Crystal  Space group  Case  experimental value  Theory  Remark  Result
Ti3TaAl2C2  P3m1  on the lattice of Ti3TaIn2C2  -  PBEsol  -  ρ_ab (phonon-limited, 300 K) 20.49 μΩ cm; phonon-induced electrical resistivity in the c direction at 300 K 65.54 μΩ cm; electron-phonon mass enhancement parameter λ 0.213; mean free path of electrons at 300 K 10.41 nm
WC-type ZrSe  P-6m2  -  -  HSE06  without LO-TO splitting  highest phonon wavenumber at q = 0 (without LO–TO splitting) 245 1/cm
MgHf2O5  Cmcm  -  -  PBEsol  -  formation energy from the elements -3.32 eV atom⁻¹
PbHg4S4Se  R3m  -  -  optB88-vdW  -  atomic volume 29.0 Å^3/atom
ScCuSSe  P3m1  -  -  LDA  -  direction-averaged hole mass m_h (harmonic mean) 0.370 m0
La₂YO₃  P3̄m1  +1.2% biaxial strain parallel to (0001)  -  r2SCAN  -  lowest optical-branch frequency at the BZ center (negative for an imaginary mode) 105.1 1/cm
Sc₂In₂AlN₅  C2/m  -  -  LDA  doubtful: it includes the strain energy of another functional's geometry  formation energy from the elements -1.20 eV atom⁻¹
PtGe₂ (platinum digermanide)  Pnnm  ε_[001] = +1.2%, uniaxial  -  PBEsol  -  lowest optical-branch frequency at the BZ center (negative for an imaginary mode) 73.33 1/cm
cubic zinc monosulfide  -  +1% biaxial strain parallel to (111)  unstrained ZnS (F-43m): volume = 19.78 Å³/atom (diffraction)  PBEsol  -  atomic volume 19.4 Å^3/atom
Cu₂SnSiO₆  Pmm2  shear strain of +1.5% between the [100] and [010] directions  -  SCAN  not the ground state  net magnetization 0.20 μ_B/atom
Ru₂Si  Fm3̄m  P = 4 GPa  -  optB88-vdW  -  lowest optical-branch frequency at the BZ center (negative for an imaginary mode) 194.0 1/cm
Cs₂TlVSe₄  I4̄2m  ε_[110] = -0.75%, uniaxial  -  MACE-MPA-0+D3(BJ) (machine-learned potential)  without LO-TO splitting  highest phonon wavenumber at q = 0 (without LO–TO splitting) 362 1/cm
B₂Ga₂Al₃As₇  R3m  -  -  r2SCAN+D3(BJ)  -  formation energy from the elements -0.23 eV atom⁻¹
Mo2RhNi  Pmmm  -  -  LDA  -  polycrystalline transverse sound velocity 3.503 km s⁻¹; Debye temperature from elastic wave velocities 492.5 K
half-Heusler TiPtGe  F4̄3m  +3% biaxial strain parallel to (110)  -  evGW0@r2SCAN  -  calculated bandgap 1.07 eV
Ba₂Ga₄Te₅Se₃  Pm  -  -  BEEF-vdW  -  calculated bandgap 0.99 eV
LiIBr₂  P6₃/mmc  -  -  MACE-MPA-0 (machine-learned potential)  -  modulus of rigidity (Hill average) 7.54 GPa; Young's modulus (Voigt–Reuss–Hill average) 20.36 GPa; C11 26.08 GPa; C12 14.01 GPa; C13 14.83 GPa; C33 93.15 GPa
InGeBiS  P3m1  -  -  HSE06+D3(BJ)  -  calculated minimum direct energy gap 0.671 eV; direction-averaged hole mass m_h (harmonic mean) 0.216 m0
YAuGa  P6₃/mmc  -  -  LDA  -  formation energy from the elements -0.90 eV atom⁻¹
ZrGeO₄ (zirconium orthogermanate)  Cmmm  -2.25% (010) biaxial strain, out-of-plane dimension fixed  -  r2SCAN  -  average nearest-neighbor distance 1.898 angstrom; shortest O–neighbor distance in the first coordination shell 1.829 angstrom; maximum first-shell O–neighbour separation r_max 2.113 angstrom
SnSi2  I-4m2  +2% biaxial strain in the (001) plane  -  LMBJ  -  calculated minimum direct energy gap 0.731 eV
Rb₃LaI₆  C2/m  -  -  HSE06+BSE  doubtful  lowest direct exciton binding energy 1.560 eV; E_opt (first bright exciton) 3.664 eV; n(589 nm) with excitonic effects 1.984
Ti₂CuGe  P4/mmm  -  -  N12  -  lowest optical-branch frequency at the BZ center (negative for an imaginary mode) 126.6 1/cm
MgCd₃STe₃  R3m  -  -  PET-OMat-S (machine-learned potential)  without LO-TO splitting  highest phonon wavenumber at q = 0 (without LO–TO splitting) 271 1/cm
vacancy-ordered double perovskite rubidium hexachlorotitanate(IV)  Fm3̄m  -  -  PBEsol  -  Poisson's ratio (Hill) 0.273; longitudinal wave speed c_L in a polycrystal 2.840 km s⁻¹; polycrystalline transverse sound velocity 1.586 km s⁻¹; Debye temperature from elastic wave velocities 175.5 K
post-perovskite magnesium metagermanate  Cmcm  +1% (100) biaxial strain, out-of-plane dimension fixed  unstrained MgGeO3 (Pbca): optical gap = 5.68 eV (polycrystal, 295 K, diffuse reflectance)  HSE06  -  calculated bandgap 4.56 eV
Ca2VN3  C2/c  -  -  PBEsol  -  calculated bandgap 0.45 eV
BaInGeH  P3m1  -  -  LAK  -  direction-averaged hole mass m_h (harmonic mean) 0.115 m0
Sn₂GeC₅  P3m1  -  -  HSE06  -  atomic volume 12.5 Å^3/atom
Al₂PBi  I4̄2d  ε_[001] = +3%, uniaxial  -  HSE06  -  calculated minimum direct energy gap 1.699 eV
stannite Cu₂CdSiTe₄  -  +1% biaxial strain parallel to (001)  -  PET-OMAD-S (machine-learned potential)  -  atomic volume 27.6 Å^3/atom
BaSr₂S₃  Immm  -  -  PBEsol  -  atomic volume 29.8 Å^3/atom